{"compound": "NbMnSi", "space_group": "No. 189", "system": "(202̄1) surface", "method": "r²SCAN", "work function [eV]": 4.25}
{"compound": "CaBe2Te2", "space_group": "R-3m", "method": "r2SCAN+rVV10", "atomic volume [Å3/atom]": 23.5}
{"compound": "Na₂Nb₄O₁₁", "space_group": "No. 167", "method": "r²SCAN", "computed band gap [eV]": 3.17, "experiment": "Na2Nb4O11 (C2/c): band gap = 3.6 eV (powder)"}
{"compound": "GeTe", "space_group": "Pca21", "method": "r2SCAN+D4", "sliding energy barrier [meV/Å^2]": 1.07}
{"compound": "TlScO₂", "space_group": "No. 166", "method": "r²SCAN", "crystallographic density D_x [g cm⁻³]": 8.01, "decomposition energy ΔE_d (compound minus competing phases) [meV atom⁻¹]": 106, "cohesive energy [eV/atom]": 5.50}
{"compound": "Sr₂CuRuO₆", "space_group": "No. 11", "method": "r²SCAN", "crystallographic density D_x [g cm⁻³]": 6.10, "cohesive energy [eV/atom]": 4.96}
{"compound": "AcAsS", "space_group": "No. 62", "method": "r²SCAN", "atomic volume [Å3/atom]": 26.7}
{"compound": "SiO2", "space_group": "P-1", "method": "r2SCAN+rVV10", "formation enthalpy [eV/atom]": -3.01, "experiment": "SiO2 (amorphous, glass): formation enthalpy = -903.49 kJ/mol"}
{"compound": "Rh₂HfGe", "space_group": "No. 139", "system": "(213) surface", "method": "r²SCAN", "work function [eV]": 4.42}
{"compound": "ScZrHgB₃", "space_group": "No. 164", "method": "r²SCAN", "atomic volume [Å3/atom]": 13.1}
{"compound": "MnFe3SiSe2Cl2", "space_group": "P3m1", "method": "r²SCAN", "shear modulus of elasticity [GPa]": 12, "Young's modulus E [GPa]": 32}
{"compound": "Nd₂O₂(CN₂)", "space_group": "No. 164", "method": "r2SCAN+D4", "crystallographic density D_x [g cm⁻³]": 5.47, "decomposition energy ΔE_d (compound minus competing phases) [meV atom⁻¹]": -66}